Calculated properties

CsPtF6 (R-3m, no. 166), (11-20) facet, film 8.0 angstroms in thickness / BLYP / work function 7.44 eV
SnGeO3 (P21/c) / HSE / calculated largest gap near EF 2.853 eV / calculated HOMO-LUMO gap 2.853 eV
B4P3As (I-42m, no. 121) / r²SCAN / mh* (harmonic average over directions) 0.260 mₑ
hafnon (HfSiO4) / HSE06+BSE / Eb (lowest direct exciton) 1.016 eV / optical gap (lowest bright exciton) 6.631 eV / refractive index at 589 nm including excitonic effects 1.985
C54 TiSi2 (Fddd, no. 70) / r²SCAN / cell volume per atom 14.0 Å³/atom [lab value: volume 14.14 Å³/atom (diffraction)]
BaTl2S2 (R-3m, no. 166) / rVV10 / elastic modulus C44 23.46 GPa / ν (Hill average) 0.275
Ti3Ru4Al, film, in (100) orientation,, approx. thickness: 9 Å, orientation: {110} (parent cubic basis) / GGA-PBEsol / unit-cell edge length a 4.281 Å / lattice parameter b 12.12 Å / average nearest-neighbor distance 2.538 Å / out-of-plane distance between the outermost atoms 6.436 Å
Co7Ni (Fm-3m, no. 225), iridium incorporated on the cobalt sublattice (next to 12 Co), with 14.3% iridium / PBEsol+DMFT / largest persistent d-electron local moment in the paramagnet 0.800 μ_B / highest instantaneous on-site magnetic moment of the d electrons 1.640 μ_B